At the HSE06+D3(BJ) level, β-GaSe (P63/mmc) (at 2 GPa) shows a calculated E_gap of 1.71 eV. When GaSe (P63/mmc) at ambient pressure is measured, the band gap is 2.0 eV.
At the HSE06 level, ordered FeAl1.5Ga0.5 (C2) ((001)-plane biaxial strain: +1%) shows a calculated E_gap of 0.72 eV.
According to HSE06, MgHgZn3S3Te2 (Cm) has a calculated E_gap of 1.37 eV.
According to HSE06, LuScGa4S8 (C2/m) has a calculated E_gap of 0.00 eV.
At the WC level, NaBeAs (P-6m2) shows a calculated E_gap of 0.55 eV.
According to r²SCAN+SOC, YRhAuIn (Pmmm) has a calculated E_gap of 0.00 eV.
At the r²SCAN level, NiRhSi4 (P4/mmm) shows a calculated E_gap of 0.00 eV.
At the r²SCAN0 level, ordered In0.4Ga0.6As0.4Sb0.6 (R3m) shows a calculated E_gap of 0.51 eV.